According to optPBE-vdW, rhombohedral Sb2S2Se (#166) (pressure: 3 GPa) has a theoretical min. direct gap of 0.234 eV. Experiment gives Sb2S2Se (alloy, Pnma) a band gap of 1.42 eV (film, optical transmission).
According to DFT (PBEsol), tetragonal AuTi2H2 (#139) has a lowest zone-centre optic mode frequency (negative when imaginary) of 136.6 1/cm.
At the DFT (PBEsol) level, tetragonal SnBaN2 (#122) shows a cell volume per atom of 18.2 Å³ per atom.
At the DFT (r2SCAN) level, orthorhombic Mg2OS (#59) (under biaxial strain of -0.8% in the (001) plane) shows a cell length a of 3.490 Å, a b-axis lattice constant of 3.955 Å, a c lattice constant of 7.897 Å, a crystallographic density Dx of 2.945 g/cm3, a mean nearest-neighbour distance of 2.140 Å and a shortest S–neighbor distance in the first coordination shell of 2.551 Å.
At the DFT-LDA level, tetragonal Cu3IrTi4 (#99) shows a cell volume per atom of 13.7 Å³ per atom.
At the SCAN level, cubic Cu4NbMg (#216) shows a formation energy from the elements of 0.03 eV/atom.
According to MS-PBEl, orthorhombic Zn2AsN3 (#36) has a theoretical min. direct gap of 1.583 eV.
At the DFT (PBEsol) level, triclinic TeS (#1) (under biaxial strain of -2% in the (001) plane) shows a cell length a of 3.985 Å, a b-axis lattice constant of 4.093 Å, a c lattice constant of 10.62 Å, a crystallographic density Dx of 5.211 g/cm3, a mean nearest-neighbour distance of 2.392 Å and a shortest Te–neighbor distance in the first coordination shell of 2.520 Å.